Simulation summary

As measured, SrTiO3 (Pm-3m) has an electron mass of 1.5 mₑ (a cyclotron mass, at a low temperature, by quantum oscillations, on electron-doped single crystals). Calculations on SrTiO3 (P6_3/mmc, No. 194) (+1.2% biaxial strain in the (0001) plane) with DFT-PBE yield an electron band mass of 0.68 m_0.